TiMnFePt in Pmmm, +2.4% uniaxial strain along [001], other dimensions held; AM05; total magnetic moment per atom 1.15 μ_B/atom
Fe₆GaGe (iron gallium germanide) in P4/mmm; GAM; total magnetic moment per atom 1.91 μ_B/atom
Cl₂MnO₂Sn₂ in C2/m, UUD spin structure; DFT-HSE06; total magnetic moment per atom 0.24 μ_B/atom
Ca2V3O8 in C2/m, +0.75% biaxial strain in the (001) plane; DFT-PBEsol; total magnetic moment per atom 0.23 μ_B/atom
FePdSe₄ (iron palladium selenide) in C2/m, parallel spins; r2SCAN+rVV10; total magnetic moment per atom 0.38 μ_B/atom
CdSnCu₂O₄ (cadmium tin copper oxide) in Pmm2; DFT-r2SCAN; total magnetic moment per atom 0.24 μ_B/atom
FeMg₄STe₄ in I4̄; mBEEF; total magnetic moment per atom 0.40 μ_B/atom
full-Heusler Co₂GaZr, under biaxial strain of -1% in the (001) plane; DFT-r2SCAN; total magnetic moment per atom 0.26 μ_B/atom
cubic Laves phase Fe₂Zr; DFT (LDA); total magnetic moment per atom 0.95 μ_B/atom [observed: net moment = 1.05 μB/atom (at 4.2 K)]
Gd-Pt-Hg-Ga compound Gd₄PtHg₂Ga in Pmmm, -2.25% [010] uniaxial strain; DFT-HSE06; total magnetic moment per atom 3.66 μ_B/atom
Co-Ni-Cu compound Co₃Ni₂Cu in C2/m; vdW-DF-cx; total magnetic moment per atom 0.99 μ_B/atom
GeSeU in I4/mmm, +0.5% [001] uniaxial strain; DFT-HSE06; total magnetic moment per atom 0.71 μ_B/atom
FeCuSbAsS6 in R3; r2SCAN-L; total magnetic moment per atom 0.09 μ_B/atom
Co-Pt-Ag-Al compound CoPtAgAl₃ in I4/mmm, lattice fixed to that of CoNiAgAl₃; PBEsol+SOC; total magnetic moment per atom 0.11 μ_B/atom
Mn2AlSi in I4/mmm, spins alternating (110) planes; DFT-PBEsol; total magnetic moment per atom 0.00 μ_B/atom
F₃H₆O₃V in R3m, at a pressure of 6 GPa; v2-sregTM; total magnetic moment per atom 0.15 μ_B/atom
LaCo₂As₂ (lanthanum cobalt arsenide) in I4/mmm; DFT-HSE06; total magnetic moment per atom 0.46 μ_B/atom [observed: saturation moment per atom = 0.2 μB (single crystal, 2 K, magnetization against field)]
MnCu₅Sb (manganese copper antimonide) in P4/mmm; SCAN; total magnetic moment per atom 0.61 μ_B/atom
Mn₂Rh₃Ge (manganese rhodium germanide) in P6₃/mmc, lattice fixed to that of Mn₂Co₃Ge; DFT-r2SCAN; total magnetic moment per atom 1.36 μ_B/atom
NiCo2Al3 in I4/mmm; DFT-PBEsol; total magnetic moment per atom 0.07 μ_B/atom
Ti-Cu-Al compound TiCu₂Al in P4/mmm; HSE12; total magnetic moment per atom 0.26 μ_B/atom
RaFe2Bi2 in I4/mmm; MS-PBEl; total magnetic moment per atom 1.04 μ_B/atom
MgTaCo4Ga2 in P4/mmm, +1.5% uniaxial strain along [110]; DFT-r2SCAN; total magnetic moment per atom 0.20 μ_B/atom
Ti-Ta-Ni-Ga compound TiTaNiGa₅ in P4/mmm; DFT-r2SCAN; total magnetic moment per atom 0.18 μ_B/atom
C₁₂H₃₆Br₂P₄Tc in I4̄2m, at a pressure of 2 GPa; r2SCAN+rVV10; total magnetic moment per atom 0.02 μ_B/atom
UPdBi2 in P4/nmm; DFT-r2SCAN; total magnetic moment per atom 0.00 μ_B/atom
Sc5MnPd4 in P4/mmm, spins ferromagnetic; DFT-PBEsol; total magnetic moment per atom 0.09 μ_B/atom
CsVCl₃ (cesium vanadium chloride) in P6₃/mmc, (0001) biaxial strain, ε∥ = +1.5%, ε⊥ = 0; DFT-PBEsol (remark: doubtful: the run may have ended in a false, metastable or unconverged electronic or spin state); total magnetic moment per atom 0.45 μ_B/atom
Fe-Co-Pt-Ni compound FeCoPtNi₅ in Pmm2; WC; total magnetic moment per atom 1.02 μ_B/atom
NdAlSi2 in P-3m1, +0.8% biaxial strain in the (0001) plane; DFT-HSE06; total magnetic moment per atom 0.78 μ_B/atom
CuFeBr2I2 in P1, +2% biaxial strain in the (010) plane; mTASK; total magnetic moment per atom 0.00 μ_B/atom
CaNiO3 in Pm-3m; AM05+U (remark: doubtful); total magnetic moment per atom 0.01 μ_B/atom